First-principles data

Cd3F2Br4 (I4/mmm) by SevenNet-0 (machine-learned potential) → G_Hill 7.99 GPa, isotropic Young's modulus in the Voigt–Reuss–Hill (VRH) scheme 21.73 GPa, C11 38.06 GPa, C12 20.73 GPa, C13 10.71 GPa, C33 78.55 GPa
Ge3C (P-4m2) by DFT-PBEsol → G_Hill 63.22 GPa, isotropic Young's modulus in the Voigt–Reuss–Hill (VRH) scheme 157.1 GPa, C11 169.8 GPa, C12 64.59 GPa, C13 65.67 GPa, C33 182.8 GPa
Cd3H4O5 (P-3m1) by PBEsol+D3 → G_Hill 21.53 GPa, isotropic Young's modulus in the Voigt–Reuss–Hill (VRH) scheme 59.29 GPa, C11 126.8 GPa, C12 76.92 GPa, C13 48.23 GPa
PbGeSi14 (P-42m) by PET-OMAD-S (machine-learned potential) → G_Hill 42.70 GPa, isotropic Young's modulus in the Voigt–Reuss–Hill (VRH) scheme 108.8 GPa, C11 120.9 GPa, C12 60.18 GPa, C13 59.32 GPa, C33 122.1 GPa
zinc-blende SiGe by DFT-PBEsol → G_Hill 55.75 GPa, isotropic Young's modulus in the Voigt–Reuss–Hill (VRH) scheme 136.0 GPa, C11 136.3 GPa, C12 53.21 GPa, C44 67.90 GPa
indium gold oxide InAu7O4 (C2/m) by DFT-PBE → G_Hill 5.42 GPa, isotropic Young's modulus in the Voigt–Reuss–Hill (VRH) scheme 15.84 GPa, polycrystalline Poisson's ratio ν (Hill average) 0.460, longitudinal acoustic velocity (polycrystalline average) 2.557 km s⁻¹, transverse elastic wave velocity in the polycrystal 0.697 km s⁻¹
InGa3As2Sb2 (Cmm2) by SevenNet-0 (machine-learned potential) → G_Hill 17.03 GPa, isotropic Young's modulus in the Voigt–Reuss–Hill (VRH) scheme 45.20 GPa, polycrystalline Poisson's ratio ν (Hill average) 0.327, Vickers hardness (empirical model) 2.571 GPa, longitudinal acoustic velocity (polycrystalline average) 3.549 km s⁻¹, transverse elastic wave velocity in the polycrystal 1.799 km s⁻¹
cesium gold lutetium iodide Cs2AuLuI6 (P4/mmm) by PET-OMat-S (machine-learned potential) → G_Hill 3.53 GPa, isotropic Young's modulus in the Voigt–Reuss–Hill (VRH) scheme 9.57 GPa, C11 39.48 GPa, C12 10.89 GPa, C13 4.86 GPa, C33 8.18 GPa
gold (Au) by SevenNet-l3i5 (machine-learned potential) → G_Hill 9.85 GPa, isotropic Young's modulus in the Voigt–Reuss–Hill (VRH) scheme 28.86 GPa, C11 154.2 GPa, C12 131.5 GPa, C44 8.95 GPa; vs experiment: shear modulus = 28 GPa (fcc, polycrystal), Young's modulus = 78 GPa (fcc), C11 = 186 GPa (fcc, single crystal, 298 K), C12 = 161 GPa (single crystal, 298 K), C44 = 42 GPa (fcc)
intermetallic LiIn3 (Pm-3m) by DFT-PBEsol → G_Hill 13.26 GPa, isotropic Young's modulus in the Voigt–Reuss–Hill (VRH) scheme 35.88 GPa, C11 60.25 GPa, C12 31.09 GPa, C44 12.44 GPa, polycrystalline Poisson's ratio ν (Hill average) 0.353
rock-salt zirconium mononitride (Fm-3m) by PET-OMAD-S (machine-learned potential) → G_Hill 134.1 GPa, isotropic Young's modulus in the Voigt–Reuss–Hill (VRH) scheme 339.1 GPa, C11 530.4 GPa, C12 94.76 GPa, C44 95.86 GPa, polycrystalline Poisson's ratio ν (Hill average) 0.265; vs experiment: shear modulus = 159 GPa (NaCl type), Young's modulus = 510 GPa (fcc), C11 = 471 GPa (rock salt), C12 = 88 GPa (295 K, neutron scattering), C44 = 138 GPa (rock salt), Poisson's ratio = 0.25
intermetallic W4Ag (I4/m) by EAM (force field) → G_Hill 120.5 GPa, isotropic Young's modulus in the Voigt–Reuss–Hill (VRH) scheme 312.1 GPa, C11 403.8 GPa, C12 160.0 GPa, C13 185.7 GPa, C33 418.9 GPa
PbSiC2 (R3m) by DFT (LDA) → G_Hill 99.45 GPa, isotropic Young's modulus in the Voigt–Reuss–Hill (VRH) scheme 243.6 GPa, C11 293.5 GPa, C12 78.12 GPa, C13 59.86 GPa
Ru2RhNiAl4 (R-3m) by PET-OMat-S (machine-learned potential) → G_Hill 109.2 GPa, isotropic Young's modulus in the Voigt–Reuss–Hill (VRH) scheme 274.2 GPa, C11 335.7 GPa, C12 113.6 GPa, C13 109.1 GPa, C33 343.6 GPa
CsLaNi4As4 (C2/m) by MACE-MPA-0 (machine-learned potential) → G_Hill 22.65 GPa, isotropic Young's modulus in the Voigt–Reuss–Hill (VRH) scheme 61.02 GPa, polycrystalline Poisson's ratio ν (Hill average) 0.347, longitudinal acoustic velocity (polycrystalline average) 3.778 km s⁻¹, transverse elastic wave velocity in the polycrystal 1.828 km s⁻¹, θD^el 226.3 K
Nb3ZrC2 (Cm) by PET-OMat-S (machine-learned potential) → G_Hill 66.06 GPa, isotropic Young's modulus in the Voigt–Reuss–Hill (VRH) scheme 176.4 GPa, polycrystalline Poisson's ratio ν (Hill average) 0.335, longitudinal acoustic velocity (polycrystalline average) 6.039 km s⁻¹, transverse elastic wave velocity in the polycrystal 3.007 km s⁻¹, θD^el 408.0 K
CdZnSiTe4 (Ama2) by PET-OMat-S (machine-learned potential) → G_Hill 14.45 GPa, isotropic Young's modulus in the Voigt–Reuss–Hill (VRH) scheme 36.46 GPa, Γ-point frequency of the computational cell's topmost phonon branch 361.4 cm-1, energy difference ΔE with respect to the I-4 ordered configuration 7.950 meV per atom
Sc4InAl2N7 (R3m) by PET-OMat-S (machine-learned potential) → G_Hill 120.4 GPa, isotropic Young's modulus in the Voigt–Reuss–Hill (VRH) scheme 300.3 GPa, C11 384.2 GPa, C12 124.1 GPa, C13 86.39 GPa, C33 419.7 GPa
barium titanium niobium oxide Ba2TiNbO6 (P4/mmm) by MACE-MPA-0 (machine-learned potential) → G_Hill 87.56 GPa, isotropic Young's modulus in the Voigt–Reuss–Hill (VRH) scheme 221.7 GPa, C11 285.6 GPa, C12 96.82 GPa, C13 98.70 GPa, C33 263.2 GPa
NbTaCSi (R3m) by MACE-MPA-0 (machine-learned potential) → G_Hill 52.50 GPa, isotropic Young's modulus in the Voigt–Reuss–Hill (VRH) scheme 143.3 GPa, C11 279.0 GPa, C12 138.6 GPa, C13 137.2 GPa, C33 217.3 GPa
LaB6 (Pm-3m) by SevenNet-l3i5 (machine-learned potential) → G_Hill 84.66 GPa, isotropic Young's modulus in the Voigt–Reuss–Hill (VRH) scheme 219.0 GPa, C11 368.1 GPa, C12 80.95 GPa, C44 58.57 GPa, polycrystalline Poisson's ratio ν (Hill average) 0.293; vs experiment: Young's modulus = 393 GPa, C11 = 474 GPa (single crystal, 200 K, ultrasonic), C12 = 18.2 GPa (single crystal, 300 K, sound velocity), C44 = 84 GPa (single crystal, 200 K, ultrasonic), Poisson's ratio = 0.2
hafnium titanium aluminum nitride HfTi4Al2N7 (R3m) by MACE-MPA-0 (machine-learned potential) → G_Hill 133.1 GPa, isotropic Young's modulus in the Voigt–Reuss–Hill (VRH) scheme 336.0 GPa, C11 392.8 GPa, C12 146.7 GPa, C13 145.4 GPa, C33 463.9 GPa
Co2PtNi (Pmmm) by PET-OMat-S (machine-learned potential) → G_Hill 94.86 GPa, isotropic Young's modulus in the Voigt–Reuss–Hill (VRH) scheme 241.8 GPa, polycrystalline Poisson's ratio ν (Hill average) 0.275, longitudinal acoustic velocity (polycrystalline average) 4.916 km s⁻¹, transverse elastic wave velocity in the polycrystal 2.740 km s⁻¹, θD^el 394.4 K
magnesium zinc selenide MgZnSe2 (P63mc) by MACE-MPA-0+D3(BJ) (machine-learned potential) → G_Hill 19.82 GPa, isotropic Young's modulus in the Voigt–Reuss–Hill (VRH) scheme 53.18 GPa, C11 86.14 GPa, C12 46.43 GPa, C13 36.53 GPa, C33 92.88 GPa
strontium barium titanium oxide SrBaTi2O6 (P4/mmm) by rigid-ion Morse (force field) → G_Hill 90.62 GPa, isotropic Young's modulus in the Voigt–Reuss–Hill (VRH) scheme 229.9 GPa, C11 238.5 GPa, C12 131.0 GPa, C13 127.9 GPa, C33 237.2 GPa
MgZnSiO4 (Imma) by rigid-ion Morse (force field) → G_Hill 102.8 GPa, isotropic Young's modulus in the Voigt–Reuss–Hill (VRH) scheme 261.1 GPa, polycrystalline Poisson's ratio ν (Hill average) 0.270, longitudinal acoustic velocity (polycrystalline average) 8.493 km s⁻¹, transverse elastic wave velocity in the polycrystal 4.766 km s⁻¹, θD^el 744.8 K
indium aluminum phosphide InAlP2 (P-6m2) by MACE-MPA-0 (machine-learned potential) → G_Hill 25.32 GPa, isotropic Young's modulus in the Voigt–Reuss–Hill (VRH) scheme 67.80 GPa, polycrystalline Poisson's ratio ν (Hill average) 0.339, longitudinal acoustic velocity (polycrystalline average) 5.254 km s⁻¹, transverse elastic wave velocity in the polycrystal 2.595 km s⁻¹, θD^el 307.2 K
InGaPBi (P3m1) by MACE-MPA-0 (machine-learned potential) → G_Hill 10.79 GPa, isotropic Young's modulus in the Voigt–Reuss–Hill (VRH) scheme 29.75 GPa, C11 48.55 GPa, C12 35.53 GPa, C13 32.34 GPa, C33 72.92 GPa
B2 LiMg by PET-MAD-S 1.6 (machine-learned potential) → G_Hill 15.14 GPa, isotropic Young's modulus in the Voigt–Reuss–Hill (VRH) scheme 38.14 GPa, C11 34.64 GPa, C12 22.42 GPa, C44 27.31 GPa, polycrystalline Poisson's ratio ν (Hill average) 0.260
sulphur (S) (P3121) by PET-MAD-S 1.6 (machine-learned potential) (remark: doubtful: it relaxed to a cell whose proportions differ from the given one's by over 8%) → G_Hill 4.88 GPa, isotropic Young's modulus in the Voigt–Reuss–Hill (VRH) scheme 12.67 GPa, C11 7.21 GPa, C12 3.44 GPa, C13 5.73 GPa, C33 95.03 GPa; vs experiment: S (Fddd): Young's modulus = 19.5 GPa; S (amorphous, glassy): shear modulus = 2.1 GPa (273 K)
intermetallic AgCu2Sn (P3m1) by MACE-MPA-0 (machine-learned potential) → G_Hill 12.24 GPa, isotropic Young's modulus in the Voigt–Reuss–Hill (VRH) scheme 34.71 GPa, C11 80.64 GPa, C12 62.32 GPa, C13 62.91 GPa, C33 101.8 GPa
InAlN2 (P3m1) by DFT-PBEsol → G_Hill 72.64 GPa, isotropic Young's modulus in the Voigt–Reuss–Hill (VRH) scheme 189.6 GPa, C11 262.2 GPa, C12 110.5 GPa, C13 101.7 GPa